First-principles data

| formula | space group | method | B0 [GPa] | experimental value |
|---|---|---|---|---|
| V₂WO₈ | No. 59 | r²SCAN+U | 100 | - |
| Ni₂Pt₃ | No. 12 | DFT (r2SCAN) | 235 | - |
| ZrTc₂Zn | No. 225 | r²SCAN+rVV10 | 189 | - |
| Ge4SiTe5 | R3m | r²SCAN+rVV10 | 39 | - |
| AlN | No. 55 | DFT (r2SCAN) | 207 | AlN (P63mc): bulk modulus = 211 GPa |
| Tc8BC | P-6m2 | DFT-PBEsol | 335 | - |
| BaIrSi₃ | No. 107 | DFT (r2SCAN) | 105 | - |
| Cu₂SCl | No. 31 | DFT (r2SCAN) | 41 | - |
| LiZnInAsP | No. 25 | DFT (r2SCAN) | 63 | - |
| Li5GaN4 | I-4m2 | DFT (r2SCAN) | 88 | - |
| MoGeSi | No. 153 | DFT (r2SCAN) | 198 | - |
| Mo₃Tc₂Si₃ | No. 72 | DFT (r2SCAN) | 264 | - |
| Li₂PbSe₃ | No. 36 | r²SCAN+rVV10 | 28 | - |
| Mn₃Sb | No. 139 | DFT (r2SCAN) | 80 | - |
| CdZnSi₂As₄ | No. 82 | DFT (r2SCAN) | 72 | - |
| Hf2Ta2O9 | C2/c | DFT (r2SCAN) | 160 | - |
| dimorphite (As4S3) | Pnma | r²SCAN+rVV10 | 11 | bulk modulus = 17 GPa (β, 298 K, isothermal) |
| HfW6O14 | P3 | r²SCAN+U | 235 | - |
| Cs₃AlBi₂ | No. 12 | r²SCAN+rVV10 | 11 | - |
| AgZn₂Al | No. 166 | DFT-PBEsol | 97 | - |
| rutile-type RhO₂ | - | DFT (r2SCAN) | 256 | - |
| Ca₂Y₃Bi₄Hf₃O₈ | No. 38 | DFT-PBEsol | 80 | - |
| SrThP₂ | No. 166 | r²SCAN+rVV10 | 73 | - |
| NaTh₂Si₆N₁₁ | No. 100 | DFT (r2SCAN) | 147 | - |